Computed values

α-GeTe (R3m), electrons by HSE06 + spin-orbit coupling -> S (900 K, doping 1e+18 cm⁻³) -135 uV/K, S (900 K, doping 1e+19 cm⁻³) -418 uV/K, S (900 K, doping 1e+20 cm⁻³) -285 uV/K, S (900 K, doping 1e+21 cm⁻³) -168 uV/K
Ca₂IrIn₃ (P6₃/mmc), 193Ir Mössbauer spectrum by r2SCAN -> electric quadrupole splitting at the iridium nucleus -0.61 mm/s, iridium electric field gradient (Vzz) -3.94 ×10²¹ V/m², asymmetry parameter of the electric field gradient at Ir 0.00
AgAuAl2Te4 (I-4), 197Au Mössbauer spectrum by r2SCAN+rVV10 -> electric quadrupole splitting at the gold nucleus 0.47 mm/s, gold electric field gradient (Vzz) 4.44 ×10²¹ V/m², asymmetry parameter of the electric field gradient at Au 0.00
Ba₅Au₂N₂ (C2/m), 197Au Mössbauer spectrum by r2SCAN+rVV10 -> electric quadrupole splitting at the gold nucleus -1.25 mm/s, gold electric field gradient (Vzz) -11.7 ×10²¹ V/m², asymmetry parameter of the electric field gradient at Au 0.20
Pd₂AuGa (Fmmm), 197Au Mössbauer spectrum by r2SCAN -> electric quadrupole splitting at the gold nucleus -1.63 mm/s, gold electric field gradient (Vzz) -15.4 ×10²¹ V/m², asymmetry parameter of the electric field gradient at Au 0.04
FeAs₄ (C2/m) by HSE06 + spin-orbit coupling -> S (undoped, τ ∝ 1/DOS, 300 K) -133 uV/K, S (undoped, τ ∝ 1/DOS, 600 K) 171 uV/K, S (undoped, τ ∝ 1/DOS, 900 K) 189 uV/K
Zn₇P₁₀ (Fdd2), free carriers (electrons) by HSE06 + spin-orbit coupling -> S (600 K, doping 1e+21 cm⁻³) -73 uV/K
hafnium oxide (Pca2₁), W_Hf center by r2SCAN with HSE06 band edges (remark: further charges may be stable) -> PL band width W(300 K) for hole capture by the +1 state 0.64 eV
MnPt6Cu (Fm-3m) by r2SCAN -> platinum electric field gradient (Vzz) 6.45 ×10²¹ V/m², asymmetry parameter of the electric field gradient at Pt 0.77
Zr2AuAl2 (P4/mbm) by r2SCAN -> gold electric field gradient (Vzz) -3.48 ×10²¹ V/m², asymmetry parameter of the electric field gradient at Au 0.00
cubic carbon(100) on a tetragonal BST50(110) [perovskite (100)] substrate by r2SCAN+rVV10 -> interfacial dipole 0.91 eV
Ca₂Rh₃Au (R3̄m) by r2SCAN -> gold electric field gradient (Vzz) -32.7 ×10²¹ V/m², asymmetry parameter of the electric field gradient at Au 0.00, modulus of the gold nuclear quadrupole coupling e²Qq/h 432 MHz, position of the highest-frequency peak in the gold NQR spectrum 216 MHz
Rb₂CuHgCl₅ (Cmc2₁) by r2SCAN+rVV10 -> modulus of the mercury nuclear quadrupole coupling e²Qq/h 147 MHz, position of the highest-frequency peak in the mercury NQR spectrum 77.0 MHz
nickel arsenic sulfide (P2₁3) by r2SCAN -> bulk modulus under hydrostatic loading 111 GPa
K5Te3 (I4/m), holes by HSE06 + spin-orbit coupling (remark: The holes are so heavy that they may hop rather than move in bands, which the calculation assumes) -> maximum power factor divided by relaxation time at 900 K 7.0 ×10¹⁰ W/(m K² s)
CsF₅ (P6₃/mmc) by r2SCAN shifted to the HSE06 gap -> Vd 19
Y₃PtAgAuIn₃ (P6̄), 197Au Mössbauer spectrum by r2SCAN -> electric quadrupole splitting at the gold nucleus 2.72 mm/s, gold electric field gradient (Vzz) 25.6 ×10²¹ V/m², asymmetry parameter of the electric field gradient at Au 0.00
SrTaF7 (P21/m), W on Ta's site, in the growth that favours it most by r2SCAN with HSE06 band edges (remark: Its formation energy is below zero at every Fermi level, so either the crystal takes up this defect in bulk, or a competing phase that would limit it isn't listed) -> ΔHf (EF = E_VBM + Eg/2) -1.10 eV
Ba2VN3 (Cmce), interstitial N, in the growth that favours it most by r2SCAN with HSE06 band edges (remark: further charges may be stable) -> charge-state +3 formation energy (EF at the VB maximum) 0.84 eV, charge-state +2 formation energy (EF at the VB maximum) 0.89 eV
Sr₂Ti₃O₈ (C2/m), Nb_Ti center, Wyckoff site 4h, x = 0, y = 0.27, z = 0.5 by DD-RSH-CAM (remark: further charges may be stable) -> donor ionization energy (+/0) 1.41 eV
lithium hydride (Fm3̄m) by SCAN -> longitudinal sound velocity 10.8 km/s, speed of sound (shear) 7.36 km/s, θD 1189 K; vs measured: longitudinal speed of sound = 10.05 km/s (polycrystal, 298 K, 7Li isotope, ultrasound), transverse speed of sound = 7.18 km/s (polycrystal, 298 K, 6Li isotope, ultrasound), Debye temperature = 1135 K (from elastic constants, from ultrasonic elastic constants)
SrMg₅Sb₄ (P3̄m1) by r2SCAN + spin-orbit coupling (remark: The undoped crystal's own electrons and holes change the coefficient by 10 μV/K or more up to 10¹⁸ per cm³ at 600 K and up to 10¹⁹ at 900 K, and the second set's often at heavier doping and lower temperature too. Those values hang on the gap, and on giving electrons and holes the same relaxation time. r2SCAN usually makes a gap too narrow. HSE06 gives these bands a gap of 0.71 eV) -> intrinsic Saa(300 K) -734 uV/K, thermoelectric power of the undoped crystal parallel to the c axis at 300 K 897 uV/K
Ti₂NiIr₂AuAl₂ (P4̄m2) by r2SCAN -> gold electric field gradient (Vzz) 9.45 ×10²¹ V/m², asymmetry parameter of the electric field gradient at Au 0.00, modulus of the gold nuclear quadrupole coupling e²Qq/h 125 MHz, position of the highest-frequency peak in the gold NQR spectrum 62.5 MHz
orthorhombic perovskite YGaO₃, Gaᵢ center, at the chemical potential limit most favorable to the defect by r2SCAN with HSE06 band edges (remark: further charges may be stable) -> charge-state +2 formation energy (EF at the VB maximum) -1.44 eV